Computed values

With r2SCAN+D3(BJ), we obtain for a freestanding sheet of CdI2-type CoO₂ (2 layers) an E_vac − E_F of 8.08 eV.
Calculations on rhombohedral titanium tantalum carbide (TiTaC₂) (space group R3̄m) with SevenNet-l3i5 (machine-learned potential) yield a mean atomic volume of 10.7 Å³/atom.
Calculations on Heusler LuCu2In (space group Fm-3m) with PBEsol yield a density of states within about 0.4 eV of the Fermi energy of 0.331 states/eV per atom.
With PBEsol, we obtain for the (11-20) surface of FePt (space group R-3m) (9.4 Å film) a density of states within about 0.2 eV of the Fermi energy of 0.885 states/eV per atom, a spin polarisation in the vicinity of the Fermi level of -52.94 % and a largest local spin magnetic moment μ_spin of 3.048 Bohr magnetons.
With BLYP, we obtain for a (010)-oriented surface of orthorhombic molybdenum carbide (Mo₂C) (space group Pbcn) (6.1 Å film) a density of states within about 0.2 eV of the Fermi energy of 0.809 states/eV per atom.
Calculations on the orthorhombic Ru-Fe compound RuFe₂ (100) surface (space group Fmmm) (4.3 Å film) with PBE yield a mean NN distance of 2.415 Å, a slab thickness between the outermost nuclei of 2.689 Å and a separation of the closest pair of atoms of 2.381 Å.
Calculations on a freestanding sheet of orthorhombic As1 Ge1 Se1 (space group Pnna) (3 layers) with LDA yield an ionization potential (IP) of 5.74 eV.
With r2SCAN, we obtain for a (10-10) film of MnPdGe (about 10 Å thick, with Pt for the outermost Pd) a magnetization M of 1.28 μ_B/atom.
With PBEsol, we obtain for strontianite (SrCO₃) a computed minimum vertical band gap of 4.371 eV.
Calculations on the orthorhombic Ni-Al compound NiAl₂ (001) surface (space group Immm) (8.0 Å film) with PW91 (remark: doubtful: it includes the strain energy of another functional's geometry) yield a surface energy σ of 1.52 J/m².
Calculations on a (101̄1)-oriented surface of trigonal tin germanide (SnGe₂) (space group P3̄m1) (3.5 Å film, hydrogen-capped) with PBE yield an E_vac − E_F of 4.49 eV.
With MS2, we obtain for a neutral Zn antisite on the Cd site (site 2 of 2) in monoclinic ordered Cd₀.₄Zn₀.₆S₀.₈Se₀.₂ (space group Cm) (30-atom cell) a computed widest band gap in the vicinity of the Fermi level of 1.504 eV and a computed gap between the highest occupied and lowest unoccupied levels of 1.504 eV.
Calculations on a neutral Ti vacancy (site 3 of 3) in monoclinic thallium titanium selenide (TlTi₅Se₈) (space group C2/m) (28-atom cell) with PBE yield a density of states within about 0.4 eV of the Fermi energy of 0.592 states/eV per atom.
With PBEsol, we obtain for the B2 TiZn (110) surface (space group Pm3̄m) (8.8 Å film) a surface energy σ of 2.09 J/m².
Calculations on a freestanding sheet of Br3 Cl1 Fe1 Mg1 with r2SCAN yield a cell parameter a of 3.723 Å, a lattice constant b of 6.537 Å, a mean NN distance of 2.569 Å, a thickness t measured between outermost atomic centres of 3.037 Å and a Br–neighbour distance averaged over the 3 closest atoms of 2.644 Å.
Calculations on As substituting for S (site 1 of 4) in Cd5S4Se (space group Cm) (1 in 12) with r2SCAN (remark: doubtful: the moment doesn't fit the electron count, so bands are partly filled on this k-mesh) yield a net spin magnetic moment per cell of 0.556 Bohr magnetons and a largest local spin magnetic moment μ_spin of 0.128 Bohr magnetons.
With optB88-vdW, we obtain for a neutral Se vacancy (next to 3 Ta) in trigonal tantalum tin selenide (TaSnSe₄) (space group P3̄m1) (24-atom cell) a density of states within about 0.4 eV of the Fermi energy of 0.287 states/eV per atom.
With LDA, we obtain for Mg2Hg3STe4 (space group Cm) a computed widest band gap in the vicinity of the Fermi level of 0.477 eV and a computed gap between the highest occupied and lowest unoccupied levels of 0.477 eV.
With revPBE, we obtain for monoclinic tin silicide (SnSi₂) (space group C2/m) a computed energy gap of 0.30 eV.
With PBEsol, we obtain for a neutral Te-on-Zn antisite in HgZnSeTe (space group R3m) (28-atom cell) a mean outward relaxation of the nearest neighbours around the defect of 0.227 Å and a maximum displacement of a host atom from its unrelaxed position of 0.679 Å.
With PBE+D3(BJ), we obtain for Cl at the Se position (next to 3 Nb) in trigonal Nb1 S2 Se2 W1 (space group P3m1) (25% Cl) a density of states within about 0.4 eV of the Fermi energy of 0.198 states/eV per atom.
With PBEsol, we obtain for a (101)-oriented surface of tetragonal cobalt boride (Co₂B) (space group I4/mcm) (8.0 Å film) a density of states within about 0.2 eV of the Fermi energy of 1.204 states/eV per atom, a spin polarisation in the vicinity of the Fermi level of -57.31 % and a largest local spin magnetic moment μ_spin of 1.210 Bohr magnetons.
Calculations on GeSi5 (space group Cm) with PBEsol yield a computed widest band gap in the vicinity of the Fermi level of 0.298 eV and a computed gap between the highest occupied and lowest unoccupied levels of 0.298 eV.
With LDA, we obtain for the hexagonal Cr-Sn compound CrSn₂ (0001) surface (space group P6₄22) (12.4 Å film) an E_vac − E_F of 4.38 eV.
Calculations on a freestanding sheet of tetragonal copper tin oxide (CuSnO₂) (space group P4mm) (1 layer) with revPBE+D3(BJ) (remark: doubtful) yield an E_vac − E_F of 4.66 eV.
Calculations on a freestanding sheet of monoclinic Bi3 Sb1 Te6 (space group Cm) (2 layers) with r2SCAN (remark: doubtful) yield an ionization potential (IP) of 5.06 eV.
With r2SCAN, we obtain for a neutral Ta antisite on the Nb site in tetragonal ordered Ta₀.₅Nb₀.₅Te₄ (space group P422) (40-atom cell, from the pure elements) (remark: doubtful: it includes the strain energy of another functional's geometry) an E_f of 0.40 eV.
With LAK, we obtain for Ir at the Rh position in rhombohedral rhodium cobalt silicide (RhCo₃Si₄) (space group R3) (under +1.6% of biaxial strain in the (0001) plane ({111} on the underlying cubic axes), 1 in 4) (remark: doubtful: it includes the strain energy of another functional's geometry) a substitutional energy of 0.06 eV.
With PBE, we obtain for a neutral Al vacancy in trigonal titanium aluminum nitride (Ti₃AlN₄) (space group P3m1) (32-atom cell) a density of states within about 0.4 eV of the Fermi energy of 0.429 states/eV per atom.
With PBEsol, we obtain for Al at the Mg position in hexagonal Mg-Ga compound MgGa₃ (space group P6₃/mmc) (1 in 6) (remark: doubtful) a density of states within about 0.4 eV of the Fermi energy of 0.421 states/eV per atom.
With rev-vdW-DF2, we obtain for orthorhombic GeS a computed minimum vertical band gap of 1.147 eV. Experimentally, it has a smallest direct gap of 1.6 eV (single crystal, room-temperature absorption).
Calculations on the hexagonal ordered Cs₃OI₀.₅Cl₀.₅ (112̄0) surface (space group P6̄m2) (16.2 Å film) with PBE yield an ionization potential (IP) of 2.38 eV.